DFT results

formula	space group	case	functional	remark	atomic volume [Å³ per atom]	experiment
Ca3CdS4	Pmmm	-	r²SCAN	-	22.5	-
monoclinic Li2 Na1 S6 Y3	C2/m, #12	-	HSE	-	21.1	-
orthorhombic ordered InGaSn<sub>0.5</sub>Ge<sub>0.5</sub>Se<sub>3</sub>	Amm2, #38	-	HSE	-	23.8	-
MgTiFe4	F-43m	+1% uniaxial strain along [111]	EAM (force field)	-	14.1	-
Zr2RhNiCu2In2	P-4m2	-	PET-OMat-S (machine-learned potential)	-	16.6	-
tetragonal Ba2 Cu1 In1 O3 S1	P4/nmm, #129	-	vdW-DF	-	19.2	-
orthorhombic Bi1 La2 Te1	Cmme, #67	-	PET-MAD-S 1.6 (machine-learned potential)	-	35.5	-
triclinic C<sub>14</sub>H<sub>4</sub>S<sub>12</sub>	P-1, #2	6 GPa	CHGNet 0.3.0+D3(BJ) (machine-learned potential)	-	11.6	C14H4S12 (P-1) at ambient pressure: volume = 15.67 Å³/atom (292 K, diffraction)
Li2PbNb2O7	I4/mmm	-	WC	-	11.9	-
orthorhombic Ge1 Sc1 Te4	Cmc2<sub>1</sub>, #36	3 GPa	r2SCAN+rVV10	-	27.3	-
In2Ga2P3As	R3m	-	GGA-PBEsol	-	23.4	-
trigonal C6 Cr1 Si4 W1	P3m1, #156	ε<sub>biax</sub> = +0.8% in the (0001) plane	r²SCAN	-	11.1	-
rhombohedral ordered InAs<sub>0.2</sub>Sb<sub>0.8</sub>	R3m, #160	-	GGA-PBEsol	-	33.4	-
monoclinic In1 Ni3 Pd3 Sn1	Pm, #6	ε<sub>biax</sub> = +2% in the (010) plane	MACE-MPA-0 (machine-learned potential)	-	15.2	-
Co5Al4	I4/mmm	-1.5% biaxial strain in the (001) plane	MACE-MPA-0 (machine-learned potential)	-	12.0	-
triclinic Cl6 Ga1 Pd1	P-1, #2	-	GGA-PBEsol	-	20.9	-
MgZrFeGe2	C2/m	-	GGA-PBEsol	-	16.3	-
VInSbF6	P3	spins parallel	DFT-LDA	doubtful: it relaxed to a cell whose proportions differ from the given one's by over 8%	13.7	-
monoclinic C<sub>6</sub>H<sub>6</sub>IP	P2<sub>1</sub>/m, #11	2 GPa	r2SCAN+D3(BJ)	-	11.4	-
FeSeO	P21/c	at 20 GPa	PET-OMat-S (machine-learned potential)	-	13.2	-
trigonal Nb1 S6 Sn2	P-31m, #162	-	vdW-DF	-	25.0	-
monoclinic S2 Sb1 Sn1 Y4	P2/m, #10	ε<sub>biax</sub> = -1.6% in the (010) plane	MACE-MPA-0 (machine-learned potential)	-	25.1	-
cubic In1 Li2 Pd1	F-43m, #216	-	WC	-	15.8	-
tetragonal Hf1 Mn4 Sc1	P4/mmm, #123	-	GGA-PBEsol	-	13.6	-